DFT results

r²SCAN gives PbLa2ZrO6 in P21/c an electron effective mass of 0.75 electron masses. PBE+D3 gives BeS2 in Cccm (+3% biaxial strain in the (001) plane) an electron effective mass of 0.32 electron masses. PBEsol gives PbBr2 in P42/mnm (-1% biaxial strain in the (001) plane) an electron effective mass of 0.48 electron masses. LDA gives In5BP6 in Cm, No. 8 an electron effective mass of 0.07 electron masses. PBEsol gives SrAl2HfO6 in I-42m, No. 121 an electron effective mass of 1.15 electron masses. rev-vdW-DF2 predicts that WMo3Te8 in P-6m2, No. 187 (+3% strain applied along the [1-100] axis) (remark: doubtful) has an electron effective mass of 0.60 electron masses. PBE gives InGaP2 in P3m1, No. 156 an electron effective mass of 0.07 electron masses. Experiment gives InGaP2 (alloy, F-43m) an electron mass of 0.092 m_e (film, optically detected cyclotron resonance). r2SCAN+rVV10 gives Pb2ZrTiO6 in Amm2, No. 38 (remark: doubtful) an electron effective mass of 0.53 electron masses. PBE predicts that SrSb2O6 in P-31m, No. 162 (at the lattice parameters of SrBi2O6) has an electron effective mass of 0.37 electron masses. GFN1-xTB (tight binding) gives AlB3N4 in Imm2, No. 44 (0.5 GPa) (remark: doubtful: it relaxed to a cell whose proportions differ from the given one's by over 8%) an electron effective mass of 1.35 electron masses. r²SCAN predicts that GaAlN2 in Cm has an electron effective mass of 0.24 electron masses. LAK predicts that La4Y2O9 in C2/m has an electron effective mass of 1.31 electron masses. rev-vdW-DF2 gives WMoTe4 in C2/m, No. 12 (ε = +1.5% along [010], all other strain components zero) (remark: doubtful) an electron effective mass of 0.50 electron masses. PBEsol predicts that Li2BiSbF12 in P-1, No. 2 has an electron effective mass of 1.85 electron masses. PBE gives ZrGeO4 in P-4m2, No. 115 an electron effective mass of 0.26 electron masses. PBEsol predicts that natrotantite (Na2Ta4O11) has an electron effective mass of 1.95 electron masses. PBEsol gives Rb3NbO8 in I-42m, No. 121 an electron effective mass of 1.90 electron masses. TPSS predicts that brownmillerite-type Sr2In2O5 (+0.8% strain applied along the [100] axis) has an electron effective mass of 0.30 electron masses. PBE gives BaCaMn2O6 in P-6m2, No. 187 (remark: not the ground state; doubtful: the gap is so narrow that the bands may be inverted) an electron effective mass of 0.82 electron masses. PBE gives Ba2AgSb in Fm-3m, No. 225 (+1% biaxial strain parallel to (110)) (remark: doubtful: the gap is so narrow that the bands may be inverted) an electron effective mass of 0.15 electron masses. PBEsol predicts that InGa4AlN6 in P3m1, No. 156 (-3% strain applied along the [0001] axis) has an electron effective mass of 0.18 electron masses. r2SCAN+rVV10 predicts that ScB2N3 in C2/m, No. 12 (at the lattice parameters of AlB2N3) (remark: doubtful: the cells may differ in a second way, such as a distortion that only some of them made, so their differences needn't come from the stated change) has an electron effective mass of 0.86 electron masses. PBEsol predicts that LiSrHfBiO6 in F-43m, No. 216 has an electron effective mass of 0.36 electron masses. LDA (VWN) predicts that an atomically thin sheet of VReS4 (ε_biax = +1% in plane) has an electron effective mass of 0.51 electron masses. r²SCAN predicts that Ag2HgSiTe4 in I-42m, No. 121 (remark: doubtful: the gap is so narrow that the bands may be inverted) has an electron effective mass of 0.04 electron masses. PBE+D3 gives BiAsN2F2 in C2/c, No. 15 (remark: doubtful: the k-points may have missed a band edge, or a crossing of bands) an electron effective mass of 0.78 electron masses. LDA predicts that GaN has an electron effective mass of 0.16 electron masses. When it is measured, the electron mass is 0.2 m_e (wurtzite, at band edge). r²SCAN predicts that CdZnSn4O10 in Amm2, No. 38 has an electron effective mass of 0.23 electron masses. PBE gives AlBN2 in R3m, No. 160 an electron effective mass of 0.43 electron masses. r²SCAN predicts that HfGe2SiO8 in Imm2, No. 44 (4 GPa) has an electron effective mass of 0.34 electron masses. PBEsol gives GaAlSb2 in P3m1, No. 156 (-1.5% strain applied along the [11-20] axis) (remark: doubtful: the gap is so narrow that the bands may be inverted) an electron effective mass of 0.04 electron masses. PBEsol predicts that Al4As3Sb in Cm has an electron effective mass of 0.11 electron masses.